formula  space group  case  experiment  theory  remark  result
Rh2Ti  Pnma, #62  (001) surface plane, film thickness 15.6 Å  -  r2SCAN  -  density of states within about 0.2 eV of the Fermi level 0.635 states/eV per atom
Co5Fe  Cmmm, #65  (010) surface plane, film thickness 10.5 Å  -  r2SCAN  -  mean distance to the nearest neighbour 2.465 Å; distance between the film's outermost nuclei 8.878 Å; shortest distance between two atoms 2.431 Å
NiAg7  Fmmm  -  -  HSE06  -  density of states within about 0.4 eV of the Fermi level 0.275 states/eV per atom
AgIn4Ni  P4/mmm, #123  neutral nickel antisite on the indium site (Ni_In), 24-atom supercell  -  rMS-RPBEl  -  density of states within about 0.4 eV of the Fermi level 0.477 states/eV per atom
BaAu2AlSn  Cmme  -  -  r2SCAN  -  lattice constant a 6.730 Å; lattice constant b 6.796 Å; lattice constant c 10.70 Å
Ge6InTe8  R-3, #148  two-dimensional crystal, 1-layer slab  -  r2SCAN+rVV10  -  formation energy 0.09 eV/atom
CoGeMo  Pnma, #62  (001) surface plane, film thickness 13.9 Å  -  PBEsol  -  surface energy 2.63 J/m2
Ga5MgO8  F-43m, #216  -  -  LDA (VWN)  -  density of states within about 0.4 eV of the Fermi level 0.085 states/eV per atom
IrRhZnAl  F-43m  (110) surface, 6.3 Å film  -  r2SCAN  -  mean distance to the nearest neighbour 2.540 Å; distance between the film's outermost nuclei 4.562 Å; shortest distance between two atoms 2.502 Å
BiCa2O6Sb  R-3, #148  tungsten-on-antimony substitution (W_Sb), on 1 of 4 sublattice sites  -  vdW-DF-cx  -  calculated widest gap near the Fermi level 2.022 eV; calculated gap between filled and empty levels 0.000 eV
AgCuIn2S4  I-42m, #121  -  -  N12  -  formation energy -0.39 eV/atom
La4Zn3Si5  P-6m2  Ag substituting for Zn (site 1 of 2), 1 in 9  -  optB88-vdW  doubtful: it includes the strain energy of another functional's geometry  substitution energy 0.51 eV
BaIO6Rh  P312, #149  -  -  r2SCAN  -  lattice constant a 5.234 Å; lattice constant c 5.793 Å; density 5.595 g/cm³; mean distance to the nearest neighbour 2.007 Å; shortest distance between two atoms 1.909 Å
Ba2CdSb2  Cmc21  neutral Ba vacancy (7-fold site), 30-atom cell, from the pure elements  -  r2SCAN+rVV10  -  formation energy 4.50 eV
CuF6LiSr  P312, #149  -  -  DD-RSH-CAM  doubtful  calculated widest gap near the Fermi level 9.537 eV
N3Ti2V  P2_1/m, #11  (010) surface plane, film thickness 8.8 Å  -  PBEsol  -  surface energy 2.69 J/m2
AuPd2Zr2  Cmcm, #63  -  -  r2SCAN  -  density of states within about 0.2 eV of the Fermi level 0.600 states/eV per atom
BrTl  P6_3/mmc, #194  mercury-on-thallium substitution (Hg_Tl), on 1 of 18 sublattice sites  -  r2SCAN  -  substitution energy 1.86 eV
MnO4Ti  P2_1/c, #14  -  -  r2SCAN  -  largest spin moment on one atom 2.555 μB
AgBiIn  Immm, #71  (100) surface plane, film thickness 8.3 Å  -  r2SCAN  doubtful  density of states within about 0.2 eV of the Fermi level 0.398 states/eV per atom
KCuTe  P63/mmc  -  volume 28.57 Å³/atom (diffraction)  PET-OMat-S+D3(BJ) (machine-learned potential)  -  volume 27.5 Å³/atom
Ag2Al2STe3  C2, #5  bromine-on-sulfur substitution (Br_S), on 1 of 4 sublattice sites  -  MACE-MPA-0+D3(BJ) (machine-learned potential)  -  substitution energy 0.68 eV
CoCu3Ni  Cm, #8  -  -  PBEsol  -  formation energy 0.11 eV/atom
Ti4PdAu  P4/mmm  -  -  r2SCAN  -  elastic constant C33 159.5 GPa; elastic constant C44 88.67 GPa; Poisson's ratio (Hill average) 0.337; longitudinal speed of sound in a polycrystal 5.145 km/s; transverse speed of sound in a polycrystal 2.554 km/s; elastic Debye temperature 335.4 K
Ni9W4  R-3m, #166  (10-11) surface plane, film thickness 3.9 Å  -  PBEsol  -  density of states within about 0.2 eV of the Fermi level 1.368 states/eV per atom
CuMg2O6Te  P1, #1  -  -  r2SCAN  -  lattice constant a 5.015 Å; lattice constant b 5.213 Å; lattice constant c 5.336 Å
Mo2Ta5  I4/mmm, #139  -  -  EAM (force field)  -  bulk modulus 205 GPa
In6La5Y  Immm, #71  (010) surface plane, film thickness 7.7 Å  -  WC  -  density of states within about 0.2 eV of the Fermi level 0.945 states/eV per atom
ordered PtSe1.8Te0.2  Cm, #8  -  -  r2SCAN+D3(BJ)  -  formation energy -0.43 eV/atom
ordered Cd0.8Hg0.2S  Imm2, #44  -  -  PET-MAD-S 1.6 (machine-learned potential)  -  lowest optical phonon at the zone centre (negative if imaginary) 22.36 cm⁻¹
Ge3C  R-3m  (11-20) surface, 9.1 Å film  -  LDA  -  work function 4.46 eV
Ca3ZnN  Pm-3m  P substituting for N, 1 in 8  -  r2SCAN  -  lattice constant a 4.946 Å; mean distance from the doped site to its 6 nearest neighbours 2.670 Å; change in volume per atom 4.841 %